Task: estimate the PBEsol result for orthorhombic Ti3Ir2NiGa2Al [Amm2, orthorhombic].
Answer: volume 14.4 Å³/atom

Task: estimate the PBEsol result for orthorhombic MnCoGe [Pnma, orthorhombic].
Answer: longest distance from Co to its first shell of neighbours 2.334 Å

Q: What does TASK give for monoclinic Al3GaBP5 [Cm, monoclinic] (+1% uniaxial strain along [001])?
A: The computed band gap is 1.74 eV.

Q: What does HSE06 give for TaPt2Al5 [I4/mmm]?
A: The lowest optical phonon at the zone centre (negative if imaginary) is 92.70 cm⁻¹.

Q: What does LDA give for cubic CaH2 [Fm-3m, cubic] (+1% biaxial strain in the (001) plane, other dimensions held)?
A: The energy relative to the unstrained cell is 0.757 meV/atom and the mean in-plane stress, positive in tension is 1.228 GPa.

Q: What does r2SCAN give for LaZnNb2O7Cl [P4/mmm]?
A: The formation energy is -2.87 eV/atom.

Q: What does PBEsol give for rhombohedral Y2CoWO6 [R-3, rhombohedral] (spins alternating (0001) planes)?
A: The volume is 11.4 Å³/atom.

Q: What does LDA give for monoclinic CoI3 [C2/m, monoclinic] (-1.6% uniaxial strain along [010])?
A: The volume is 27.1 Å³/atom.

Task: estimate the r2SCAN result for hexagonal MoNi2 [P6/mmm, hexagonal].
Answer: volume 12.0 Å³/atom

Task: estimate the r2SCAN result for monoclinic BaCaGeS4 [P21/m, monoclinic] (-1% uniaxial strain along [100]).
Answer: longest distance from Ca to its first shell of neighbours 2.974 Å and mean transverse strain 0.257 %

Task: estimate the rVV10 result for monoclinic C14H24Sn2 [C2/m, monoclinic] (remark: doubtful).
Answer: hole mass (harmonic mean over directions) 2.542 m_e

Task: estimate the r2SCAN result for MgCu2-type PuAl2 (remark: not the ground state; doubtful).
Answer: bulk modulus 78 GPa

Q: What does MACE-MPA-0 (machine-learned potential) give for orthorhombic Cu2CdSiS4 [Ama2, orthorhombic]?
A: The formation energy is -0.38 eV/atom.

Task: estimate the MACE-MPA-0 (machine-learned potential) result for tetragonal Rh2CoAl3 [P4/mmm, tetragonal] (remark: without LO-TO splitting).
Answer: highest zone-center phonon 359 cm-1

Q: What does HSE06+D3 give for GeBr4 [I-42m] (at 3 GPa)?
A: The electron effective mass is 0.85 m_e.

Task: estimate the r2SCAN result for tetragonal ScVIr6 [P4/mmm, tetragonal].
Answer: formation energy -0.62 eV/atom

Task: estimate the PBEsol result for InAl4PAs4 [Imm2].
Answer: formation energy -0.40 eV/atom

Q: What does r2SCAN give for rhombohedral CsBiS2 [R3m, rhombohedral]?
A: The shear modulus (Hill average) is 21.22 GPa, the Young's modulus (Hill average) is 54.09 GPa, the elastic constant C11 is 66.75 GPa, the elastic constant C12 is 25.64 GPa and the elastic constant C13 is 24.77 GPa.

Q: What does HISS give for NiWSe4 [P2/c] (+0.75% uniaxial strain along [100])?
A: The computed band gap is 0.00 eV.

Q: What does PBE0 give for tetragonal YLuTa2O8 [I-4, tetragonal]?
A: The computed smallest direct gap is 7.001 eV.

Q: What does PBEsol give for trigonal W2MoSiC4 [P3m1, trigonal]?
A: The computed band gap is 0.00 eV.

Q: What does PBEsol give for cubic Ba2PtFeZn6 [Fm-3m, cubic] (at 4 GPa)?
A: The density of states within about 0.2 eV of the Fermi level is 0.500 states/eV per atom.

Q: What does PBEsol give for kesterite Cu2CdSnSe4 [I-4, tetragonal]?
A: The formation energy is -0.34 eV/atom.

Q: What does PBEsol give for triclinic CuAg3Zn2Si2S8 [P1, triclinic] (-2% uniaxial strain along [010])?
A: The electron effective mass is 0.20 m_e.

Task: estimate the r2SCAN result for orthorhombic Ni5Al7 [Amm2, orthorhombic].
Answer: volume 12.8 Å³/atom

In the lab, Cd0.75Hg0.25Te (alloy, F-43m) shows an optical gap of 1.15 eV (film, electrodeposited as x = 0.72, annealed at 300 C with Hg loss, optical absorption).
Q: What does r2SCAN give for orthorhombic ordered Cd0.75Hg0.25Te [Pmm2, orthorhombic]?
A: The computed smallest direct gap is 0.681 eV.

In experiments on Ba2GdNbO6 (I4/m), the volume is 15.33 Å³/atom (diffraction).
Task: estimate the TM result for Ba2GdNbO6 [Fm-3m].
Answer: volume 15.4 Å³/atom

Q: What does PBEsol give for monoclinic Li2Ga2SiS6 [Cc, monoclinic]?
A: The volume is 20.2 Å³/atom.

Task: estimate the PET-OMat-S (machine-learned potential) result for monoclinic Ni2AuAgPb4 [P2/m, monoclinic] (on the lattice of Ni2AuAgSn4).
Answer: bulk modulus 113 GPa

Task: estimate the r2SCAN result for rhombohedral Sc4Al3N7 [R3m, rhombohedral].
Answer: hole mass (harmonic mean over directions) 0.463 m_e

Task: estimate the HSE06 result for SrCu2GeS4 [P3221] (+1.5% uniaxial strain along [11-20]).
Answer: computed smallest direct gap 2.536 eV

Task: estimate the r2SCAN result for rhombohedral Cu4Al3 [R3, rhombohedral].
Answer: formation energy -0.15 eV/atom